First-principles data

VP2 (C2/m), +1.6% uniaxial strain along [001], other dimensions held by r2SCAN meta-GGA => average DOS within approximately ±0.2 eV of the Fermi level 0.146 states/eV per atom, total energy per atom referenced to zero strain 3.702 meV/atom, tension-positive uniaxial stress 5.319 GPa
Sn3InO (Pm-3m), -1% biaxial strain in the (001) plane by DFT-LDA => lowest zone-center optical phonon frequency (negative if imaginary) -176.0 1/cm
Cu3O (P-31m), at 3 GPa by HSE06 hybrid DFT (remark: without LO-TO splitting) => highest phonon wavenumber at q = 0 (without LO–TO splitting) 456 1/cm
spinel ZnGa2O4 by r2SCAN meta-GGA => lattice constant a 8.348 Å, density 6.138 g/cm^3, average nearest-neighbour interatomic distance 1.980 Å, minimum first-shell distance around Ga 1.995 Å, maximum first-shell Ga–neighbour separation r_max 1.995 Å; vs experiment: a = 8.334 Å (spinel, single crystal, 298 K), density 6.17 g/cm³ (spinel, single crystal)
CaAl2Ga4 (I4/mmm) by r2SCAN+SOC => average DOS within approximately ±0.2 eV of the Fermi level 0.374 states/eV per atom
TiCo2In (Fm-3m) by r2SCAN meta-GGA (remark: doubtful) => average DOS within approximately ±0.2 eV of the Fermi level 0.502 states/eV per atom, avg. Fermi velocity vF 3.525 10⁵ m/s, spin polarization P close to the Fermi level 14.76 %, largest on-site spin moment 1.012 Bohr magnetons
Ta4CoSi (I422) by r2SCAN meta-GGA => mean atomic volume 15.7 A^3/atom
Cd4ZnSTe4 (R3m), -1.5% biaxial strain in the (11-20) plane, other dimensions held by HSE06 hybrid DFT => average nearest-neighbour interatomic distance 2.671 Å, minimum first-shell distance around Zn 2.633 Å, maximum first-shell Zn–neighbour separation r_max 2.689 Å
PtCu3 (Pm-3m), +1% uniaxial strain along [110] by BLYP => average DOS within approximately ±0.2 eV of the Fermi level 0.426 states/eV per atom, avg. Fermi velocity vF 6.197 10⁵ m/s, total energy per atom referenced to zero strain 0.326 meV/atom, tension-positive uniaxial stress 0.989 GPa
TaAu3 (P-6m2) by WC => computed bandgap energy 0.00 eV
HfTi4VN6 (P3m1) by PET-OMat-S (machine-learned potential) (remark: without LO-TO splitting) => highest phonon wavenumber at q = 0 (without LO–TO splitting) 575 1/cm
LiF by PET-OMAD-S (machine-learned potential) => mean atomic volume 8.0 A^3/atom; vs experiment: volume 8.17 Å³/atom (diffraction)
ThNF (R-3m) by HSE06 hybrid DFT => computed bandgap energy 3.29 eV; vs experiment: band gap 3.0 eV (approximate experimental value)
Na2HgSiS3Se (Cm) by DFT (PBEsol) => G_VRH 12.42 GPa, modulus of elasticity (Hill average) 33.05 GPa, Voigt-Reuss-Hill Poisson ratio ν_VRH 0.331, longitudinal sound velocity vl (polycrystalline) 3.473 km s⁻¹, aggregate shear-wave velocity VS 1.747 km s⁻¹
TaVCSi (P-3m1) by PET-OMAD-S (machine-learned potential) => G_VRH 111.9 GPa, modulus of elasticity (Hill average) 284.4 GPa, C11 310.8 GPa, C12 120.5 GPa, C13 173.3 GPa, C33 310.9 GPa
Ca2Ag2SeTeF2 (P4mm), on the lattice of Sr2Ag2SeTeF2 by HSE06 hybrid DFT => computed direct band gap 1.528 eV
Pd7PtB4 (Cm) by DFT (PBEsol) => average DOS within approximately ±0.4 eV of the Fermi level 0.269 states/eV per atom, G_VRH 48.77 GPa, modulus of elasticity (Hill average) 135.6 GPa, maximum phonon frequency at Γ (simulation cell) 680.8 1/cm, mixing enthalpy with respect to Pnnm Pd2B and Pnnm Pt2B -9.933 meV/atom, Voigt-Reuss-Hill Poisson ratio ν_VRH 0.390
Ti2V3Pd (R-3m), on the lattice of Ti2V3Ni by HSE12 => average DOS within approximately ±0.2 eV of the Fermi level 0.502 states/eV per atom
PbGe3 (R3m) by PET-MAD-S 1.6 (machine-learned potential) => formation energy per atom 0.18 eV per atom
Li2BaSrSb2 (P-3m1) by SevenNet-l3i5 (machine-learned potential) (remark: without LO-TO splitting) => highest phonon wavenumber at q = 0 (without LO–TO splitting) 317 1/cm
MgZnS2 (R3m), -3% biaxial strain in the (0001) plane by DFT (PBEsol) => mean atomic volume 20.0 A^3/atom
KIF6 (R-3) by r2SCAN+D4 => formation energy per atom -2.08 eV per atom
CoGe (Pnma), -3% biaxial strain in the (010) plane by r2SCAN meta-GGA => mean atomic volume 12.8 A^3/atom
Cu3CeBi2 (P-3m1) by HSE06 hybrid DFT => computed bandgap energy 0.00 eV